With DFT (PBEsol), we obtain for a GaB4As5(100) slab (Imm2) (6.9 Å slab) an ionisation energy of 5.4 eV.

Calculations on PbMo3Nb3Ge (R3) with HSE06 hybrid DFT yield a V/N of 17 Å³/atom.

Calculations on Sn2FeLiO6 (C2/c) with rigid-ion Morse (force field) (remark: not the ground state; without LO-TO splitting) yield a maximum zone-center phonon frequency (no LO-TO splitting) of 792 cm⁻¹.

With r2SCAN+rVV10, we obtain for a Ca2SiO4(001) slab (C2/c) (5.9 Å slab) (remark: doubtful: it includes the strain energy of another functional's geometry) a γ_surf of 0.9 J/m^2.

With DFT (PBEsol), we obtain for a NiCo2Ru3(11-20) slab (P3m1) (7.9 Å slab) an E_vac − EF of 4.5 eV.

Calculations on an As dopant on an O site (As_O) (next to 1 Ru) in layered perovskite RuSr2O4 (sublattice concentration 1/20) with DFT (PBEsol) yield a substitution energy of 5.7 eV.

With r2SCAN meta-GGA, we obtain for RhIr3P8 (P1) a V/N of 15 Å³/atom.

Calculations on Ru substituting for In in InNbO4 (P2/c) (1 in 4) with HSE12 yield a calculated largest Eg near the Fermi energy of 2.881 eV, a calculated energy of the lowest unoccupied state relative to the highest occupied state of 2.881 eV, a cell spin magnetic moment of 1 Bohr magnetons and a largest atomic spin magnetic moment of 0.741 Bohr magnetons.

With r2SCAN meta-GGA, we obtain for Zr2PbSrSe6 (Pmn21) a crystal density of 5.944 g/cm³, a mean NN distance of 2.728 Å, a lattice parameter a of 3.975 Å, a lattice parameter b of 9.217 Å, a unit-cell parameter c of 14.51 Å and an average distance d_avg from Sr to the 8 nearest atoms of 3.256 Å.

With DFT (PBEsol), we obtain for a neutral F vacancy (V_F) (5-fold site) in HgCs2F5 (P4/mmm) (32-atom supercell, referenced to the pure elements) a ΔEf of 1.1 eV.

With EV93, we obtain for a L21 InAu2Er(110) slab (4.9 Å slab) an electronic DOS in a window of about ±0.2 eV centered on the Fermi energy of 1.280 states/eV per atom, a DOS spin polarization near EF of -69.35 % and a largest atomic spin magnetic moment of 2.393 Bohr magnetons.

Calculations on AuCrF6 (R-3) with r2SCAN meta-GGA yield a lattice parameter a of 4.983 Å and a unit-cell parameter c of 13.96 Å.

Calculations on Al3AuRh2Zr3 (P-62m) with r2SCAN+SOC (remark: doubtful: it includes the strain energy of another functional's geometry) yield a formation energy from the elements of -0.8 eV atom⁻¹.

Calculations on a neutral Se vacancy (site 1 of 4) in TiMo3S4Se4 (P3m1) (36-atom cell) with GFN1-xTB (tight binding) (remark: doubtful: it relaxed to a cell whose proportions differ from the given one's by over 8%) yield an electronic DOS in a window of about ±0.4 eV centered on the Fermi energy of 0.308 states/eV per atom.

Calculations on BeMg3Po4 (P-43m) with PET-MAD-S 1.6 (machine-learned potential) yield a V/N of 34 Å³/atom.

Calculations on neutral Cu at an interstitial site (Cu_i) in SnPb6S7 (Immm) (28-atom supercell, referenced to the pure elements) with HSE06 hybrid DFT (remark: doubtful: it includes the strain energy of another functional's geometry) yield a ΔEf of 1.2 eV.

With HISS, we obtain for an Al3In2P2As3(100) slab (C2) (4.5 Å slab) a calculated minimum vertical band gap of 1.112 eV.

With HSE06 hybrid DFT, we obtain for a Zn dopant on an Al site (Zn_Al) in AlYGeO5 (Pbam) (sublattice concentration 1/4) (remark: doubtful: it includes the strain energy of another functional's geometry) a substitution energy of 6.8 eV.

With r2SCAN50, we obtain for a neutral S vacancy in Al2SSe2 (I41md) (30-atom cell) a calculated largest Eg near the Fermi energy of 3.893 eV and a calculated energy of the lowest unoccupied state relative to the highest occupied state of 3.893 eV.

With HSE06 hybrid DFT, we obtain for an atomically thin sheet of MnCa2Br6 (C2/m) (N = 2 layers) a largest atomic spin magnetic moment of 4.670 Bohr magnetons.

Calculations on Ga2SbS4 (I4/m) with MACE-MPA-0 (machine-learned potential) (remark: without LO-TO splitting) yield a maximum zone-center phonon frequency (no LO-TO splitting) of 372 cm⁻¹.

Calculations on Pb4S2SeTe (P4mm) with HSE06 hybrid DFT yield a calculated band gap of 0.8 eV.

With r2SCAN meta-GGA, we obtain for a Sr2SbBr(11-20) slab (R-3m) (11.9 Å slab) a calculated band gap of 1.0 eV.

Calculations on an I dopant on a Te site (I_Te) (site 1 of 3) in MoWSTe3 (Cm) (sublattice concentration 1/12) with HSEsol yield a calculated energy of the lowest unoccupied state relative to the highest occupied state of 0.606 eV, a cell spin magnetic moment of 1 Bohr magnetons and a largest atomic spin magnetic moment of 0.692 Bohr magnetons.

Calculations on CaCd3Zn2N2As2 (Pm) with WC (remark: doubtful: it includes the strain energy of another functional's geometry) yield a formation energy from the elements of -0.2 eV atom⁻¹.

Calculations on high cristobalite (SiO2) with MACE-MPA-0 (machine-learned potential) yield a V/N of 17 Å³/atom. As measured, it has a volume of 15.04 Å³/atom (diffraction).

Calculations on Zn3AuSr2 (Fmmm) with HSE06 hybrid DFT yield an electronic DOS in a window of about ±0.4 eV centered on the Fermi energy of 0.530 states/eV per atom.

Calculations on AlInPt2Mg4 (P-6m2) with HSE06 hybrid DFT (remark: doubtful: it includes the strain energy of another functional's geometry) yield a formation energy from the elements of -0.7 eV atom⁻¹.

Calculations on NaScS2 (R-3m) with r2SCAN meta-GGA yield a V/N of 20 Å³/atom.

With r2SCAN meta-GGA, we obtain for a Ti2TaSi3(100) slab (P2/m) (11.2 Å slab) a γ_surf of 1.8 J/m^2.

Calculations on the (001) surface of Ba2Se3 (P-1) (13.0 Å film) with GAM yield an electron affinity (EA) of 2.6 eV.

With HSE12s+SOC, we obtain for ScAsTe (P4/nmm) a calculated band gap of 0.0 eV.